Calculated properties

AlMn2B2 MAB phase / GGA-PBEsol / cell volume per atom: 8.9 Å³/atom [experiment: volume = 9.35 Å³/atom (diffraction)]
lanthanum platinum antimonide (LaPt6Sb) in P4/mmm / GGA-PBEsol / cell volume per atom: 17.3 Å³/atom
Fe-Ni compound Fe2Ni5 in C2/c / MACE-MPA-0 (machine-learned potential) / cell volume per atom: 11.2 Å³/atom
sodium lithium niobium telluride (NaLiNb2Te4) in C2/m / GGA-PBEsol / cell volume per atom: 23.3 Å³/atom
palladium nickel antimonide (Pd3NiSb8) in R-3 / GGA-PBEsol / cell volume per atom: 21.9 Å³/atom
PdCuZnAl in P4mm / GGA-PBEsol / cell volume per atom: 13.3 Å³/atom
Cu4P4As7N in P1 / GGA-PBEsol / cell volume per atom: 18.2 Å³/atom
AgInSO in P2/m / SevenNet-l3i5 (machine-learned potential) / cell volume per atom: 18.3 Å³/atom